With DFT (r2SCAN), we obtain for ZrHf₂SiO₈ in P2, no. 3 an electron band mass of 0.94 m0.

Calculations on Y2InAlN4 in P3m1 with DFT-PBEsol yield a bulk modulus B of 129 GPa.

Calculations on the Ti-Ir-Co compound TiIrCo₂ in P4/mmm, no. 123 with DFT (LDA) yield a softest optical mode frequency at q = 0 (negative if unstable) of 167.8 cm⁻¹.

Calculations on lanthanum yttrium oxide (LaYO₃) in P3m1, no. 156 with B3LYP yield a theoretical minimum direct band gap of 6.392 eV.

With PET-OMat-S (machine-learned potential), we obtain for Y2In3N5 in I4/mmm a shear modulus (VRH average) of 96.58 GPa, a Young's modulus E in the Hill approximation of 238.5 GPa, an elastic modulus C11 of 275.0 GPa, an elastic modulus C12 of 51.14 GPa, an elastic modulus C13 of 107.6 GPa and an elastic modulus C33 of 274.3 GPa.

With DFT-PBEsol, we obtain for titanium molybdenum nitride (TiMo₃N₄) in P2/m, no. 10 ((100) biaxial strain, ε = -1.6%) an average DOS within approximately ±0.2 eV of the Fermi level of 0.411 states/eV per atom, an E_strained − E_unstrained of 12.28 meV per atom and an average in-plane normal stress (+ tensile, − compressive) of -12.71 GPa.

Calculations on t-HfO₂ ((001) in-plane biaxial strain of +2.25%, no out-of-plane cell relaxation) with DFT-PBE (remark: without LO-TO splitting) yield a highest Γ-point phonon frequency of 610 cm⁻¹. Measurements on unstrained HfO2 (P21/c) find a highest zone-centre phonon of 773 cm⁻¹ (Raman scattering).

With hybrid DFT (HSE06), we obtain for titanium tungsten vanadium oxide (Ti₂WVO₈) in Cmmm, no. 65 (remark: not the ground state) a theoretical VBM–CBM gap of 0.0 eV.